Simulation summary

Crystal	Symmetry	Method	Mean atomic volume [Å3/atom]	experimental value
Y₃Ni₆Al₂	Im3̄m	r²SCAN	15.9	volume = 16.10 Å³/atom (diffraction)
Ba₂Ni₅Ge₄	C2/m	r²SCAN	19.1	-